First-principles data

Crystal  Symmetry  Theory  r2SCAN gap without SOC [eV]  lab value
Pb$_{2}$TlNaBr$_{6}$  R3  DFT (r2SCAN)  3.07  -
C$_{16}$H$_{8}$I$_{2}$N$_{2}$O$_{2}$  P2$_{1}$/c  DFT (r2SCAN)  1.00  C16H8I2N2O2 (P21/c): optical gap 1.68 eV (film, 20 nm, UV-vis absorption)
SrCaMgSi2O7  P21  DFT (r2SCAN)  5.25  -
PdNa$_{2}$Te$_{2}$  Cmc2$_{1}$  DFT (r2SCAN)  0.68  -
RhCdAgCl$_{6}$  P$\bar{3}$1c  DFT (r2SCAN)  1.74  -
WLi$_{3}$O$_{4}$  P$\bar{1}$  DFT (r2SCAN)  1.11  -
Sn$_{5}$CaTe$_{6}$  C2/m  DFT (r2SCAN)  0.52  -
Ti9SnO20  C2/m  DFT (r2SCAN)  2.27  -
In$_{2}$O$_{3}$  Pnma  DFT (r2SCAN)  0.90  In2O3 (cubic bixbyite, Ia-3): optical gap 3.75 eV
PbBa$_{3}$Cl$_{8}$  I4/mmm  DFT (r2SCAN)  4.87  -
Cs3RbMo2S8  P-3m1  DFT (r2SCAN)  2.04  -
ZnRbPS$_{4}$  P2$_{1}$/m  DFT (r2SCAN)  2.48  -
PbICl  Pnma  DFT (r2SCAN)  3.14  -
PdF$_{2}$  P2$_{1}$/c  DFT (r2SCAN)  1.00  -
PdSrO$_{3}$  P6$_{3}$mc  DFT (r2SCAN)  1.88  -
FrSrB$_{3}$H$_{12}$  P2$_{1}$2$_{1}$2  DFT (r2SCAN)  6.22  -
Tl$_{3}$Cs$_{2}$F$_{5}$  C2/m  DFT (r2SCAN)  2.89  -
CaBa$_{2}$S$_{3}$  P$\bar{3}$m1  DFT (r2SCAN)  2.46  -
Na$_{3}$Al$_{2}$P$_{2}$O$_{8}$F$_{3}$  Cmc2$_{1}$  DFT (r2SCAN)  5.61  -
Mg$_{5}$O$_{6}$H$_{2}$  P$\bar{3}$m1  DFT (r2SCAN)  5.00  -
Tl$_{2}$SeBr$_{4}$Cl$_{2}$  I4/mmm  DFT (r2SCAN)  1.94  -
Ti$_{3}$Ba$_{2}$S$_{8}$  C2/m  DFT (r2SCAN)  0.94  -
Pb$_{2}$CrO$_{7}$Te  P2$_{1}$/c  DFT (r2SCAN)  2.39  -
GaInZnTeS$_{3}$  P1  DFT (r2SCAN)  1.94  -